First-principles data

Calculations on Ga2Al5P7 (space group R3m, no. 160) (-2% axial strain in the [11-20] direction) with hybrid DFT (HSE06) yield an a of 3.865 Å, a lattice parameter c of 66.51 Å, a density of 2.883 g/cm3, a mean nearest-neighbour (NN) spacing of 2.352 Å, a minimum distance from P to its nearest neighbors of 2.351 Å and a longest P bond length in the first coordination shell of 2.369 Å.

Calculations on ordered SnS1.5Se0.5 (space group C2/m, no. 12) (under biaxial strain of +2% in the (001) plane) with r²SCAN+D3(BJ) yield an a of 16.46 Å, a unit-cell edge length b of 3.778 Å, a lattice parameter c of 12.49 Å, a density of 4.600 g/cm3, a mean nearest-neighbour (NN) spacing of 2.582 Å and a minimum distance from Sn to its nearest neighbors of 2.542 Å.

With DFT (r2SCAN), we obtain for ZrRuSi (space group Pnma, no. 62) an a of 6.508 Å, a unit-cell edge length b of 4.094 Å, a lattice parameter c of 7.260 Å, a density of 7.567 g/cm3, a mean nearest-neighbour (NN) spacing of 2.567 Å and a minimum distance from Ru to its nearest neighbors of 2.433 Å.

Calculations on Mg3Al2P4 (space group C2/c) (at 6 GPa) with hybrid DFT (HSE06) yield an a of 11.68 Å, a unit-cell edge length b of 8.564 Å, a lattice parameter c of 6.519 Å, a density of 2.555 g/cm3 and a mean nearest-neighbour (NN) spacing of 2.393 Å.

Calculations on NbGeC2 (space group P3m1, no. 156) (under biaxial strain of +1% in the (0001) plane) with DFT (r2SCAN) yield an a of 3.336 Å, a lattice parameter c of 22.14 Å, a density of 5.899 g/cm3, a mean nearest-neighbour (NN) spacing of 2.030 Å, a minimum distance from C to its nearest neighbors of 2.003 Å and a longest C bond length in the first coordination shell of 2.172 Å.

Calculations on SbNiH6 (space group R-3, no. 148) (P = 3 GPa) with DFT (r2SCAN) yield an a of 4.518 Å, a lattice parameter c of 12.01 Å, a density of 4.377 g/cm3, a mean nearest-neighbour (NN) spacing of 1.606 Å and an average of the 2 shortest interatomic distances from the H site of 1.743 Å.

Calculations on Bi2InS4I (space group C2/m, no. 12) with DFT (r2SCAN) yield an a of 12.72 Å, a unit-cell edge length b of 3.954 Å, a lattice parameter c of 9.867 Å, a density of 5.904 g/cm3, a mean nearest-neighbour (NN) spacing of 2.735 Å and a conventional unit cell angle β of 116.8 °.

Calculations on KMgBiI6 (space group P312, no. 149) with DFT (PBEsol) yield an a of 7.674 Å, a lattice parameter c of 7.583 Å, a density of 4.439 g/cm3 and a mean nearest-neighbour (NN) spacing of 2.992 Å.

With DFT (PBEsol), we obtain for FeB (space group Pnma, no. 62) (NM calculation) an a of 5.125 Å, a unit-cell edge length b of 3.086 Å, a lattice parameter c of 3.860 Å, a density of 7.251 g/cm3 and a mean nearest-neighbour (NN) spacing of 1.958 Å. In the lab, FeB (Pnma) shows a = 5.502, b = 2.948, c = 4.06 Å (300 K, diffraction, on the paper's own axes). In the lab, FeB (orthorhombic, Pnma) shows a density of 6.73 g/cm³.

With DFT (r2SCAN), we obtain for GeSi5C5Sn (space group Pmm2, no. 25) an a of 3.236 Å, a unit-cell edge length b of 3.246 Å, a lattice parameter c of 14.37 Å, a density of 4.312 g/cm3 and a mean nearest-neighbour (NN) spacing of 1.966 Å.

Calculations on BaLa2MnS5 (space group I4/mcm, no. 140) (FM state) with DFT (r2SCAN) yield an a of 8.017 Å, a lattice parameter c of 13.81 Å, a density of 4.717 g/cm3 and a mean nearest-neighbour (NN) spacing of 2.639 Å. Experiment gives BaLa2MnS5 (I4/mcm) a = 7.973, c = 13.818 Å (diffraction).

With DFT (PBEsol), we obtain for Y2CoNi4Si3 (space group P-4m2, no. 115) an a of 3.894 Å, a lattice parameter c of 9.474 Å, a density of 6.424 g/cm3, a mean nearest-neighbour (NN) spacing of 2.428 Å, a minimum distance from Si to its nearest neighbors of 2.284 Å and a longest Si bond length in the first coordination shell of 2.303 Å.

With DFT (r2SCAN), we obtain for Cd3Hg2Se2Te3 (space group Cm) an a of 7.852 Å, a unit-cell edge length b of 4.533 Å, a lattice parameter c of 18.64 Å, a density of 6.468 g/cm3, a mean nearest-neighbour (NN) spacing of 2.744 Å and a conventional unit cell angle β of 98.08 °.

With DFT (r2SCAN), we obtain for In3N2Sb (space group P31m, no. 157) (-1% axial strain in the [0001] direction) an a of 6.772 Å, a lattice parameter c of 6.313 Å, a density of 6.547 g/cm3, a mean nearest-neighbour (NN) spacing of 2.282 Å, a minimum distance from N to its nearest neighbors of 2.135 Å and a longest N bond length in the first coordination shell of 2.345 Å.

Calculations on GaBr2I (space group C2/m, no. 12) with r²SCAN+D3(BJ) yield an a of 12.70 Å, a unit-cell edge length b of 7.590 Å, a lattice parameter c of 7.580 Å, a density of 3.939 g/cm3, a mean nearest-neighbour (NN) spacing of 2.373 Å and a conventional unit cell angle β of 124.7 °.

Calculations on InSbTe2 (space group C2/m, no. 12) (P = 2 GPa) with DFT (r2SCAN) yield an a of 18.38 Å, a unit-cell edge length b of 4.214 Å, a lattice parameter c of 7.279 Å, a density of 5.802 g/cm3, a mean nearest-neighbour (NN) spacing of 2.871 Å and a minimum distance from Te to its nearest neighbors of 2.836 Å.

With DFT (r2SCAN), we obtain for TiNbSi4 (space group C2/m) (+1.5% biaxial strain in the (001) plane) an a of 14.03 Å, a unit-cell edge length b of 3.582 Å, a lattice parameter c of 7.106 Å, a density of 4.709 g/cm3, a mean nearest-neighbour (NN) spacing of 2.499 Å and a minimum distance from Ti to its nearest neighbors of 2.601 Å.

With DFT (r2SCAN), we obtain for InGaZnO4 (space group R3m, no. 160) an a of 3.311 Å, a lattice parameter c of 25.76 Å, a density of 6.395 g/cm3 and a mean nearest-neighbour (NN) spacing of 1.981 Å. In experiments on InGaZnO4 (amorphous), the density is 5.9 g/cm³ (film, X-ray reflectivity).

With DFT (r2SCAN), we obtain for Y3CuAg2Al3 (space group P-62m, no. 189) an a of 7.242 Å, a lattice parameter c of 4.066 Å, a density of 5.638 g/cm3 and a mean nearest-neighbour (NN) spacing of 2.772 Å.

Calculations on C5H5NO3 (space group Pnma, no. 62) (P = 2 GPa) with r²SCAN+D3(BJ) yield an a of 7.108 Å, a unit-cell edge length b of 5.799 Å, a lattice parameter c of 11.73 Å, a density of 1.746 g/cm3, a mean nearest-neighbour (NN) spacing of 1.164 Å and a minimum distance from C to its nearest neighbors of 1.080 Å. As measured, C5H5NO3 (Pnma) has a = 7.254, b = 6.47, c = 12.273 Å (293 K, diffraction, on the paper's own axes).

Calculations on AuCu2Mg (space group I-4m2) with DFT (r2SCAN) yield an a of 3.860 Å, a lattice parameter c of 7.725 Å, a density of 10.05 g/cm3 and a mean nearest-neighbour (NN) spacing of 2.729 Å.

With DFT (PBEsol), we obtain for Fe2Ni3Cu (space group P4/mmm, no. 123) (under biaxial strain of -0.75% in the (110) plane) an a of 2.484 Å, a lattice parameter c of 10.42 Å, a density of 9.072 g/cm3, a mean nearest-neighbour (NN) spacing of 2.450 Å, a minimum distance from Ni to its nearest neighbors of 2.439 Å and a longest Ni bond length in the first coordination shell of 2.499 Å.

With DFT (PBEsol), we obtain for Mn2FeAl3 (space group P4/mmm) (+2% biaxial strain in the (001) plane) an a of 2.901 Å, a lattice parameter c of 8.807 Å, a density of 5.527 g/cm3, a mean nearest-neighbour (NN) spacing of 2.500 Å, a minimum distance from Al to its nearest neighbors of 2.454 Å and a longest Al bond length in the first coordination shell of 3.057 Å.

Calculations on In3P2Sb (space group I4/mmm) (at 1 GPa) with DFT (r2SCAN) yield an a of 4.041 Å, a lattice parameter c of 16.96 Å, a density of 6.335 g/cm3, a mean nearest-neighbour (NN) spacing of 2.719 Å, a minimum distance from Sb to its nearest neighbors of 2.857 Å and a longest Sb bond length in the first coordination shell of 2.987 Å.

With DFT (r2SCAN), we obtain for TiRh4Al5 (space group P4/mmm, no. 123) (under biaxial strain of -0.75% in the (001) plane) an a of 2.933 Å, a lattice parameter c of 15.95 Å, a density of 7.193 g/cm3, a mean nearest-neighbour (NN) spacing of 2.588 Å, a minimum distance from Al to its nearest neighbors of 2.554 Å and a longest Al bond length in the first coordination shell of 3.020 Å.

With DFT (r2SCAN), we obtain for ordered Sc0.6In0.4N (space group Immm, no. 71) an a of 3.231 Å, a unit-cell edge length b of 4.581 Å, a lattice parameter c of 16.08 Å, a density of 6.066 g/cm3, a mean nearest-neighbour (NN) spacing of 2.253 Å and a minimum distance from Sc to its nearest neighbors of 2.211 Å.

Calculations on 84R-SiC with hybrid DFT (HSE06) yield an a of 3.073 Å, a lattice parameter c of 211.1 Å, a density of 3.238 g/cm3 and a mean nearest-neighbour (NN) spacing of 1.882 Å. Experiment gives it a = 3.073, c = 188.5 Å (75R) and a density of 3.21 g/cm³ (84R).

Calculations on AuSbAs (space group P213, no. 198) (P = 2 GPa) with DFT (r2SCAN) yield an a of 6.447 Å, a density of 9.759 g/cm3, a mean nearest-neighbour (NN) spacing of 2.636 Å, a minimum distance from Au to its nearest neighbors of 2.625 Å, a longest Au bond length in the first coordination shell of 2.749 Å and a ΔV/V_0 of -2.064 %.

With DFT (r2SCAN), we obtain for Nb6Mo5Al (space group Immm, no. 71) an a of 4.533 Å, a unit-cell edge length b of 6.475 Å, a lattice parameter c of 13.67 Å, a density of 8.805 g/cm3 and a mean nearest-neighbour (NN) spacing of 2.764 Å.

With DFT (PBEsol), we obtain for YbPt5 (space group Cm, no. 8) (under biaxial strain of +2% in the (001) plane) an a of 9.213 Å, a unit-cell edge length b of 5.357 Å, a lattice parameter c of 5.183 Å, a density of 18.44 g/cm3, a mean nearest-neighbour (NN) spacing of 2.704 Å and a minimum distance from Pt to its nearest neighbors of 2.595 Å.

With DFT (r2SCAN), we obtain for Y4AgZn (space group P4/mmm, no. 123) an a of 3.578 Å, a lattice parameter c of 12.67 Å, a density of 5.413 g/cm3 and a mean nearest-neighbour (NN) spacing of 3.095 Å.

Calculations on Sn2ZnCdTe4 (space group P3m1, no. 156) (under biaxial strain of -1% in the (0001) plane) with r²SCAN+rVV10 yield an a of 4.288 Å, a lattice parameter c of 17.18 Å, a density of 5.619 g/cm3, a mean nearest-neighbour (NN) spacing of 2.762 Å, a minimum distance from Te to its nearest neighbors of 2.593 Å and a longest Te bond length in the first coordination shell of 2.933 Å.